DFT results

At the DFT-r2SCAN level, Cu5Ga9Se16 [P-4m2] shows a modulus of elasticity in shear of 30 GPa and a Young's modulus of 76 GPa.

At the DFT-r2SCAN level, tetragonal ordered ScMg0.75Zn0.25 [P4/mmm] shows a modulus of elasticity in shear of 32 GPa and a Young's modulus of 80 GPa.

According to DFT-r2SCAN, Ag2NiF4 [P21/c] has an enthalpy of formation of -1.64 eV atom⁻¹.

According to DFT-r2SCAN, a (11-20)-oriented trigonal In2Rh3Y surface [P-3m1] has a surface energy σ of 1.33 J/m².

At the HSE06+D3 level, tetragonal ordered ZnTe0.25Se0.5S0.25 [I-42m] shows a calculated band gap Eg of 2.52 eV.

According to DFT-r2SCAN, Cu2ZnSiTeSe3 [P1] has an enthalpy of formation of -0.41 eV atom⁻¹.

According to DFT-r2SCAN, rhombohedral ordered YSe0.5S0.5 [R3m] has a modulus of elasticity in shear of 48 GPa and a Young's modulus of 122 GPa.

At the the study of a defect (r²SCAN+rVV10, against HSE06's band edges) level, the point defect Fe_In in wurtzite InSb shows a defect formation energy E_f (EF at midgap, most favorable chemical potentials) of 1.30 eV.

According to a Pourbaix diagram (r²SCAN, with tabulated energies of ions and oxides), orthorhombic Zr3SiO [Cmcm] (pH: 7) has an energy above the Pourbaix hull at pH = 7 and E = 1.23 V of 6.71 eV atom⁻¹, a fraction of atoms, not counting oxygen and hydrogen, that pass into solution or the gas phase at pH 7 and a potential of 1.23 V of 0.00 % and a Pilling–Bedworth ratio for the O-containing solids formed at pH 7 and 1.23 V of 1.7.

According to DFT-PBEsol, SrCu2O4 [I41/a] has a density of 5.57 g/cm^3 and a formation energy ΔEcp relative to the most competing phases of -91 meV per atom.

At the r²SCAN+rVV10 level, the (101) surface of CdSnGeAsP [P1] shows a surface energy σ of 0.82 J/m².

At the DFT-r2SCAN level, double perovskite NbInBa2O6 shows a hole polaron level above the VBM of 1.48 eV and an EST(h⁺) of 0.407 eV.

At the DFT-r2SCAN level, the (210) surface of Co2Si [Pnma] shows a surface energy σ of 2.13 J/m².

According to r²SCAN0, tetragonal YCa8Sr23O32 [P4/mmm] has a net spin moment of 0.00 μB/atom.

At the DFT-r2SCAN level, orthorhombic Al4Ag5 [Cmcm] shows a modulus of elasticity in shear of 37 GPa and a Young's modulus of 100 GPa.

At the r²SCAN+rVV10 level, monoclinic Ba2O2F2 [C2/m] shows a bulk modulus of 71 GPa.

At the r²SCANh level, monoclinic TaLu12Sb3O28 [C2/m] shows a net spin moment of 0.00 μB/atom.

According to r²SCAN+rVV10, a (1-10)-oriented triclinic Sn15TiH64 surface [P1] has a surface energy σ of 0.08 J/m².

According to DFT-r2SCAN, a (111)-oriented cubic Ir2Zr4N surface [Fd-3m] has a surface energy σ of 2.06 J/m².

At the RPBE level, a (210)-oriented orthorhombic CoFeP surface [Pnma] shows an E_ads(H) from RPBE of -0.547 eV.

At the DFT-r2SCAN level, monoclinic UNa3Te4 [P2/c] shows a net spin moment of 0.00 μB/atom.

According to DFT-r2SCAN, monoclinic Pt3DySi2 [C2/m] (remark: 4f moments left out) has a net spin moment of 0.00 μB/atom.

According to DFT-r2SCAN, trigonal ZrLi2F6 has a volume of 10.9 Å^3/atom. Measurements on it find a volume of 11.09 Å³/atom (diffraction).

At the r²SCAN+rVV10 level, rhombohedral MnBi2Se4 [R-3m] shows an enthalpy of formation of -0.56 eV atom⁻¹.